First-principles data

PBEsol gives the niobium tungsten vanadium carbide NbWVC3 (Amm2, No. 38) a compression modulus of 323 GPa.
PBEsol+DMFT gives S2 Sn1 Te2 Ti1 (P3m1, No. 156) a largest long-lived d-shell local moment in the paramagnetic state of 0.093 μ_B, a largest unscreened (instantaneous) d-shell local moment of 1.476 μ_B and a quasiparticle mass renormalization of 1.049.
HSE06 predicts that the Mg-Ir-Cu compound Mg4IrCu (I422, No. 97) (at 2.5 GPa) (remark: without LO-TO splitting) has a highest phonon wavenumber at q = 0 (without LO–TO splitting) of 313 cm⁻¹.
SevenNet-0 (machine-learned potential) predicts that the strontium tin fluoride Sr2SnF8 (C2/m, No. 12) has a G_VRH of 19.02 GPa, an aggregate Young's modulus Y (VRH) of 50.89 GPa, a ν_H of 0.338, a polycrystalline longitudinal sound velocity of 4.358 km/s, a transverse wave speed c_T in a polycrystalline solid of 2.158 km/s and a θ_D^el of 283.4 K.
HSE06 predicts that CoNiAl2 (P4/mmm) has a net spin moment of 0.3 μB/atom.
r²SCAN gives the yttrium indium copper oxide Y2InCu3O6 (C2/m, No. 12) (remark: doubtful) a m_h* (harmonic average over directions) of 2.649 m₀.
r2SCAN+rVV10 gives the Cr-Ag compound CrAg5 (Cmmm, No. 65) a net spin moment of 0.0 μB/atom.
LC-ωPBE predicts that Ag1 Ga1 S1 Te1 (I212121, No. 24) (on the lattice of AgInSTe) has a calculated direct gap E_g,dir of 5.580 eV.
HSE06 gives TiRu4Pt (F-43m) an average DOS within approximately ±0.2 eV of the Fermi level of 0.798 states/eV per atom.
r²SCAN gives the zirconium tantalum titanium silicide ZrTa2TiSi2 (Cm, No. 8) a mean distance d_avg of the 15 nearest atoms from the Ti site of 3.050 angstrom.
MACE-MPA-0+D3(BJ) (machine-learned potential) predicts that the cadmium scandium indium oxide Cd2ScIn3O8 (R-3m, No. 166) has a compression modulus of 135 GPa.
HSE06 predicts that the Ca-Mg-Ag compound CaMg2Ag4 (I4/mmm, No. 139) has a calculated electronic band gap of 0.0 eV.
PBEsol gives the cobalt rhodium arsenide CoRh3As4 (Pm, No. 6) a compression modulus of 180 GPa.
r²SCAN predicts that the zinc tin selenide ZnSnSe (P3m1, No. 156) (on the lattice of HgSnSe) (remark: doubtful) has a ⟨v_F⟩ of 4.977 10⁵ m/s.
HSE06 predicts that C4 Si1 Ta1 Ti6 (P-6m2, No. 187) has a formation energy of -0.8 eV atom⁻¹.
rVV10 gives Hf1 S5 Se1 Ta2 (P3m1, No. 156) a second-order elastic constant C33 of 50.28 GPa, a second-order elastic constant C44 of 13.22 GPa and a ν_H of 0.237.
BLYP+D3 gives Li4 S1 Se1 (R-3m, No. 166) (remark: doubtful: it includes the strain energy of another functional's geometry) a formation energy of -1.6 eV atom⁻¹.
r²SCAN predicts that the thallium gallium fluoride TlGaF4 (P4/mmm, No. 123) has a m_h* (harmonic average over directions) of 1.290 m₀.
HSE06 predicts that Au2 B2 C1 La1 (I4/mmm, No. 139) has a wavenumber of the lowest-lying optical phonon at the Brillouin zone centre (negative if imaginary) of 46.48 cm⁻¹.
GFN1-xTB (tight binding) gives the tungsten zirconium molybdenum sulfide WZrMo2S8 (P-6m2, No. 187) (remark: doubtful: it relaxed to a cell whose proportions differ from the given one's by over 8%) an average volume per atom of 18 A^3/atom.
PET-OMAD-S (machine-learned potential) predicts that the Ta-Ga compound TaGa (Cmcm, No. 63) has a wavenumber of the lowest-lying optical phonon at the Brillouin zone centre (negative if imaginary) of 75.46 cm⁻¹.
HSE06 gives the Mo-W compound Mo4W5 (P-3m1, No. 164) an average volume per atom of 16 A^3/atom.
BEEF-vdW gives the Mg-Hf-Ir-Rh compound MgHfIrRh (F-43m, No. 216) a θ_D^el of 309.1 K.
LDA gives B1 In2 P3 (Imm2, No. 44) a formation energy of -0.1 eV atom⁻¹.
HSE06 predicts that Mg3Mn2HgS6 (P3m1) (remark: not the ground state) has a net spin moment of 0.8 μB/atom.
HSE03 predicts that the Ta-Mo compound Ta3Mo (Immm, No. 71) (remark: without LO-TO splitting) has a highest phonon wavenumber at q = 0 (without LO–TO splitting) of 217 cm⁻¹.
HSE06 predicts that the strontium rhodium silicide SrRhSi6 (P4/mmm, No. 123) (on the lattice of SrRhAl6) has a calculated electronic band gap of 0.0 eV.
r²SCAN predicts that the Ti-Cu-Zn compound TiCuZn (P63/mmc, No. 194) has a formation energy of -0.2 eV atom⁻¹.
HSE06 gives Ge4 O1 S7 (P1, No. 1) a calculated electronic band gap of 3.1 eV.
PBEsol predicts that the calcium cadmium hafnium oxide CaCdHf2O6 (Imm2, No. 44) has a compression modulus of 180 GPa.
r²SCAN predicts that bismuth niobate (C2/c, No. 15) (+2% biaxial strain in the (001) plane, other dimensions held) (remark: without LO-TO splitting) has a highest phonon wavenumber at q = 0 (without LO–TO splitting) of 759 cm⁻¹. Experimentally, unstrained BiNbO4 (Pnna) has a highest zone-centre phonon of 894 cm⁻¹ (powder, Raman scattering at room temperature).
rSCAN predicts that the Ta-Ag-Cu compound TaAgCu2 (P4/mmm, No. 123) has a formation energy of 0.1 eV atom⁻¹.